Computed values

DFT (LDA) run on Ge₂STe in #26, sheet, 4 layers thick (remark: doubtful) finished: electron band mass = 0.18 mₑ
DFT-PBEsol run on TiRuIr2O8 in Imm2 finished: DOS within ~0.4 eV of EF = 0.484 states/eV per atom, modulus of rigidity (Hill average) = 95.31 GPa, Young's modulus (Voigt–Reuss–Hill average) = 256.5 GPa, ω_max(Γ) of the simulation cell = 743.8 1/cm, alloy formation enthalpy from the I41md parent compounds RuIrO₄ and TiIrO₄ = 17.46 meV atom⁻¹, Poisson's ratio (Voigt–Reuss–Hill average) = 0.345
DFT-HSE06 run on InNa₄Br₅ in #87 finished: a-axis lattice constant = 9.724 Å, unit-cell edge length c = 6.221 Å, density ρ = 3.424 g cm⁻³, average nearest-neighbour interatomic distance = 2.968 Å, minimum atomic pair distance r_min = 2.933 Å
HISS run on Ta2VMoC2 in P3m1, W substituting for V, 1 in 4 finished: DOS within ~0.4 eV of EF = 0.323 states/eV per atom
DFT-PBEsol run on GaNbF₆ in #149, neutral Gaᵢ, 24-atom supercell, elemental reference states finished: E_form = 1.32 eV
DFT-HSE06 run on AgCs₃F₄(100) in #71, 8.1 Å thick film finished: computed Eg = 3.50 eV
MACE-MPA-0 (machine-learned potential) run on AlCo₂Ir(110) in #123, 7.4 Å thick film finished: surface energy σ = 2.17 J m⁻²
DFT-HSE06 run on Al₂Ga₃In₃P₈ in #81, neutral P_Ga (site 2 of 2), 32-atom supercell finished: computed E_gap (HOMO-LUMO) = 0.000 eV, maximum site-projected spin moment = 0.000 μ_B
SCAN run on cubic perovskite PbRbBr₃ finished: hole conductivity effective mass (directional harmonic mean) = 0.173 mₑ
DFT-HSE06 run on WLi₂O₄-IV(001) in #15, 12.5 Å thick film finished: computed smallest valence-to-conduction band gap at the same k-point = 5.502 eV
DFT-PBEsol run on Pt₃GeBi₅, (10-10) film, about 11 Å thick, orientation given in the ordered crystal's axes, with tin in place of the outermost bismuth finished: average nearest-neighbour interatomic distance = 2.603 Å, thickness excluding van der Waals radii = 8.985 Å, distance from a substituted site to the nearest host atom in the film = 2.614 Å
DFT-HSE06 run on NiScMg(101̄0) in #189, 18.2 Å thick film finished: vacuum work function = 3.24 eV
DFT-r2SCAN run on CoV₂BaO₈(112̄0) in #147, 7.7 Å thick film finished: maximum site-projected spin moment = 1.916 μ_B
PET-MAD-S 1.6 (machine-learned potential) run on In₇MgSr₂ in #115, neutral Srᵢ, 40-atom supercell, elemental reference states finished: E_form = 1.79 eV
DFT-PBEsol run on CuLaGe₂ in #63 finished: DOS within ~0.2 eV of EF = 0.273 states/eV per atom
DFT-r2SCAN run on Zr3Hf3Ge2P in P-62m finished: volume per atom = 19.1 Å^3/atom
DFT-r2SCAN run on MoW₂TaS₈ in #8, Se_S (site 1 of 8), substitution level 1/32 (remark: doubtful: it includes the strain energy of another functional's geometry) finished: energy of substitution = 0.39 eV
SevenNet-0 (machine-learned potential) run on IrCo7 in R-3m finished: bulk modulus = 231 GPa
DFT-HSE06 run on Mo₄TaTi(100) in #65, 8.9 Å thick film finished: computed Eg = 0.00 eV
rev-vdW-DF2 run on 2H-WS₂ finished: hole conductivity effective mass (directional harmonic mean) = 0.687 mₑ; vs expt.: WS2 (single layer, P63/mmc): hole mass 0.4 m_e (monolayer, film, 110 K, ARPES)
AM05 run on Hf₄MgN₅ in #87, neutral Hᵢ, 30-atom supercell finished: DOS within ~0.4 eV of EF = 0.199 states/eV per atom
DFT-HSE06 run on theta-TaN in #187, Zn_Ta, substitution level 1/18 finished: energy of substitution = 4.86 eV
DFT-r2SCAN run on MgSc2B6 in P6/mmm, (10-10) surface, 18.6 Å film finished: vacuum work function = 3.77 eV
r2SCAN+D3(BJ) run on SnCs₂BrI₃(100) in #71, 11.5 Å thick film (remark: doubtful: the k-mesh, or the interpolation on it, may be too coarse) finished: surface energy σ = 0.13 J m⁻²